Calculated properties

We ran r2SCAN+SOC on Pd5Cu3 (P4/mmm, no. 123) and found that its DOS near EF (about ±0.2 eV) is 0.923 states/eV per atom.
When CrNiPd6 (P4/mmm, no. 123) is calculated with PBEsol (remark: not the ground state; doubtful), the calculated density is 11.23 g/cm³, the average nearest-neighbor distance ⟨dNN⟩ is 2.693 angstrom, the unit-cell parameter a is 5.389 angstrom, the c lattice constant is 3.813 angstrom and the ⟨dNN⟩ (Ni site, 12-fold coordination) is 2.694 angstrom.
We ran r²SCAN on CdMgTiSe4 (I-4, no. 82) and found that its V/N is 27.8 A^3/atom.
We ran r2SCAN+D3(BJ) on LuCuHgAs2 (P3m1) (remark: doubtful: the gap is so narrow that the bands may be crossed or inverted) and found that its computed energy gap is 0.05 eV.
When Ag3Pd2Sn (C2, no. 5) is calculated with PBEsol, the DOS near EF (about ±0.2 eV) is 0.345 states/eV per atom.
When Cu7Ag2 (P-31m, no. 162) is calculated with MACE-MPA-0 (machine-learned potential), the C44 is 36.17 GPa, the Hill-averaged Poisson ratio is 0.350, the polycrystalline longitudinal sound velocity is 4.346 km/s, the vt (polycrystal) is 2.087 km/s and the elastic-constant Debye temperature TD is 293.4 K.
When Fe2Co9Cu (P4/mmm, no. 123) is calculated with PBEsol, the spin polarization near the Fermi level is -61.89 % and the maximum site-projected spin moment is 2.519 μB.
When MnCoIn (I4mm, no. 107) is calculated with LDA, the DOS near EF (about ±0.2 eV) is 1.013 states/eV per atom, the average Fermi velocity is 2.272 10⁵ m/s, the spin polarization near the Fermi level is -38.78 %, the maximum site-projected spin moment is 2.925 μB, the magnetocrystalline anisotropy energy (positive for an easy axis) is 0.075 meV/atom and the MAE density (easy axis if positive) is 0.873 MJ/m³.
We ran MACE-MPA-0 (machine-learned potential) on rutile-type SiO2 and found that its V/N is 8.1 A^3/atom. In experiments on it, the volume is 7.75 Å³/atom (diffraction).
When Rh8Co (I4/mmm, no. 139) (at 8 GPa) is calculated with TM, the magnetic moment per atom is 0.14 μB/atom.
We ran r²SCAN on Nb3Ni4 (I4/mmm, no. 139) (+0.75% biaxial strain in the (110) plane) and found that its perpendicular strain ε⊥ along the (110) normal is -0.637 %.
We ran TASK on NpH2 (Fm-3m) (+2.4% biaxial strain in the (001) plane) (remark: not the ground state) and found that its magnetic moment per atom is 1.50 μB/atom.